Formula, Space group, System, Method, Remark, Result, observed
LaNiAs, No. 194, "(10-14) face, nonmagnetic calculation", r²SCAN, -, vacuum work function 3.2 eV, -
BiScO4, P2/c, -, HSE06, -, net magnetization 0.0 μB/atom, -
LaBiO4, No. 15, H interstitial (H_i), "r²SCAN, against HSE06's band edges", -, formation energy of interstitial H⁺ with the Fermi level at the valence band maximum (H2 gas reference) -2.68 eV, -
barium metatantalate (BaTa2O6), No. 55, -, "r²SCAN, harmonic", -, "r2SCAN-calculated lowest optical vibrational frequency at Γ (minus sign for imaginary modes) 51 cm^-1; frequency of the top phonon branch at Γ at the r2SCAN level, ignoring LO-TO splitting 839 cm^-1; ω_min at cell-doubling q-points (r2SCAN, negative if imaginary) 21 cm^-1; largest-magnitude imaginary frequency in the r2SCAN phonon spectrum (shown as negative, 0 if none) 0 cm^-1; maximum phonon wavenumber at the r2SCAN level 913 cm^-1; average phonon frequency (r2SCAN) 343 cm^-1", -
HgRh2S4, No. 227, -, r²SCAN, -, calculated density 6.67 g/cm3; formation energy ΔEcp relative to the most competing phases -26 meV atom⁻¹; E_coh 3.85 eV atom⁻¹, -
Tl2Zr3Te6, No. 12, neutral Zr monovacancy (V_Zr), r²SCAN+rVV10, -, net magnetic moment of the vacancy supercell relative to the pristine supercell 0.00 Bohr magnetons, -
Li2Cd2O3, R-3m, -, r²SCAN, -, calculated E_gap 1.6 eV, -
RbBi2Br7, No. 2, -, r²SCAN+rVV10, -, net magnetization 0.0 μB/atom, -
KCd2Ge2, I4/mmm, (100) surface, r²SCAN, -, surface energy σ 0.6 J/m2, -
Ge2SiS6, No. 72, -, HSE06, -, "calculated smallest direct band-gap energy Eg,dir 2.98 eV", -
PrPt3P, No. 129, -, r²SCAN, -, average volume per atom 18 Å3/atom, -
ordered BeSnAs1.5P0.5, No. 5, Ti-for-Sn substitution (Ti_Sn), the study of a defect in HSE06 (with r²SCAN's lattice and size correction), -, "acceptor transition level of the defect above the valence band maximum (HSE06) 0.69 eV; min(ET − EV, EC − ET) for the deepest defect level in HSE06 0.68 eV", -
Cu2CdSiSeS3, No. 8, -, r²SCAN, no self-trapped carrier was found, self-trapped hole (STH) binding energy 0.00 eV, -
MgAuIn, P-62m, -, r²SCAN+rVV10, -, calculated density 9.35 g/cm3; formation energy ΔEcp relative to the most competing phases 30 meV atom⁻¹; E_coh 3.16 eV atom⁻¹; DOS(EF) 0.28 per eV per atom, -
Ca3Ga3NbSi2O14, P321, -, HSE06, -, "calculated smallest direct band-gap energy Eg,dir 5.51 eV; calculated electronic band gap Eg with SOC included 5.40 eV; calculated density 4.10 g/cm3; formation energy ΔEcp relative to the most competing phases -2 meV atom⁻¹", "density 4.15 g/cm³ (langasite type, single crystal, 298 K)"
MgBeSn2As4, No. 82, Cu-for-Mg substitution (Cu_Mg), "the study of a defect (r²SCAN+rVV10, against HSE06's band edges)", -, "defect formation energy at mid-gap under the most favorable growth conditions 0.19 eV; ΔHf of the defect at EF = E_VBM + Eg/2 on its energetically preferred site, in its most favorable growth limit 0.19 eV", -
TbTi4N6, Cmcm, -, PBEsol, -, shear modulus μ 159 GPa; Young's modulus 391 GPa, -
La3AlO, No. 221, -, r²SCAN+rVV10, -, pressure derivative of the highest zone-centre vibrational frequency 9.70 cm⁻¹ per GPa; mode Grüneisen parameter γi for the highest zone-centre optical mode 1.95; minimum Grüneisen parameter of zone-center modes above 50 cm⁻¹ 0.05; bulk modulus under hydrostatic pressure 73 GPa; maximum zone-center phonon frequency without the nonanalytic correction 361 cm^-1, -
gamma-indium sulfide, No. 164, -, r²SCAN+rVV10, -, E_exf 17.2 meV/Å², -
UPtGe, No. 62, -, r²SCAN, -, calculated density 13.94 g/cm3; formation energy ΔEcp relative to the most competing phases -95 meV atom⁻¹; E_coh 5.87 eV atom⁻¹; DOS(EF) 0.56 per eV per atom, -
Cu2CdSiO4, No. 82, -, HSE06, -, average volume per atom 12 Å3/atom, -
BaPd3Al2, No. 191, -, r²SCAN, -, net magnetization 0.0 μB/atom, -
Ba3Al3N5, No. 2, -, r²SCAN, -, K0 102 GPa, -
MgNi6Si4, No. 166, "(10-14) face, nonmagnetic calculation", r²SCAN, -, vacuum work function 4.4 eV, -
PrNi2Si2, I4/mmm, -, r²SCAN, -, average volume per atom 16 Å3/atom, volume 15.72 Å³/atom (diffraction)
CeAuZn, Pnma, -, r²SCAN, the magnetic order is undecided, net magnetization 0.0 μB/atom, -
SrCuF4, No. 140, -, r²SCAN+U+rVV10, -, net magnetization 0.0 μB/atom, -
VO2(M1), P21/c, -, r²SCAN+U, the magnetic order is undecided, maximum atomic magnetic moment μ_max 0.82 Bohr magnetons; saturation magnetic polarisation Js 0.39 T; E(lowest non-FM order) − E(FM) 0.0 meV per magnetic atom, -
cubic Laves phase YNi2, -, "(111) face, nonmagnetic calculation", r²SCAN, -, surface energy σ 1.7 J/m2, -
marcasite-type ruthenium diphosphide, No. 58, (101) face, r²SCAN, -, surface energy σ 1.6 J/m2, -
Mg2InTaO6, R3, -, r²SCAN+rVV10, -, formation energy -2.8 eV atom⁻¹, -
pyrophanite (MnTiO3), R-3, (0001) surface, the study of adsorption in HSE06 (starting from r²SCAN's structures), -, energy of adsorption of OH from the Heyd–Scuseria–Ernzerhof (HSE06) functional 0.70 eV, -